According to DFT (LDA), a sheet of TaWSe4 (+1.5% biaxial strain in its plane) has a vacuum work function of 5.61 eV.
At the DFT-PBE level, Cu5YBa2S6 in C2/m (+1.5% biaxial (100) strain at constant perpendicular cell length) shows a m_e* of 0.59 m_0.
According to DFT-PBE, RhCoLi2O4 in C2/m (-1.5% biaxial (100) strain at constant perpendicular cell length) has a mean distance to the closest neighbouring atom of 1.984 Å, a distance from lithium to the closest atom in its first coordination shell of 2.071 Å and a longest Li–neighbour distance in the first coordination sphere of 2.238 Å.
According to DFT-r2SCAN, HfZrPbBaO6 in P4mm (5 GPa) has a theoretical energy band gap of 3.90 eV.
At the rigid-ion Morse (force field) level, SnTi2Ba3O9 in Pmm2 (uniaxial [010] strain of +3%) (remark: doubtful) shows an E_strained − E_unstrained of 5.609 meV/atom and a stress along the uniaxial loading direction (positive for tension) of 4.377 GPa.
According to Tersoff (force field), Si3C in P-4m2 (+2.4% (001) biaxial strain) has a volume of 14.7 Å³/atom.
At the DFT (LDA) level, cubic AgCs2SbBr6 shows a volume of 32.4 Å³/atom.
According to DFT-PBEsol, Sn2Ag3Ni3 in Pmm2 has a ΔE_f of 0.01 eV/atom.
At the WC level, K2NiF4-type ZrSr2O4 shows a theoretical energy band gap of 3.09 eV.
According to DFT-PBEsol, Ta2PbBa3O9 in P63/mmc (remark: doubtful) has a m_e* of 1.22 m_0.
At the PET-OMat-S+D3(BJ) (machine-learned potential) level, Mg4Te3S in Cm shows a volume of 29.9 Å³/atom.
According to GFN1-xTB (tight binding), zinc-blende InP has a Voigt–Reuss–Hill shear modulus of 25.82 GPa, a modulus of elasticity (Hill average) of 68.76 GPa, an elastic stiffness constant C11 of 91.22 GPa, an elastic stiffness constant C12 of 56.42 GPa, an elastic stiffness constant C44 of 33.64 GPa and a ν_VRH of 0.332. In experiments on it, the shear modulus is 33 GPa, the Young's modulus is 86 GPa, the C11 is 101.1 GPa (zincblende, 300 K), the C12 is 57.6 GPa (cubic ZnS structure), the C44 is 45.6 GPa and the Poisson's ratio is 0.369 (zincblende, 300 K, stress and strain within {111} plane; derived from measured elastic constants, ultrasonic wave velocity).
At the DFT-r2SCAN level, Ga3InSb4 in Amm2 shows a lattice parameter a of 4.413 Å, a unit-cell parameter b of 8.835 Å, a cell parameter along the c axis of 12.49 Å, a mass density of 5.531 g/cc, a mean distance to the closest neighbouring atom of 2.679 Å and a distance from indium to the closest atom in its first coordination shell of 2.775 Å.
At the MACE-MPA-0 (machine-learned potential) level, MoRe2O9 in P4/mmm (remark: without LO-TO splitting) shows a highest Γ-point phonon frequency of 716 cm-1.
According to HSE06@PBE, AlGa2As3 in Imm2 (+1.6% [010] uniaxial strain, lateral dimensions fixed) has a theoretical minimum vertical band gap of 1.460 eV.
According to DFT-PBEsol, CuPt-ordered GaInSb2 (+1% (0001) biaxial strain) has a lowest q = 0 optical phonon frequency ν_opt (minus sign if imaginary) of 34.35 cm-1.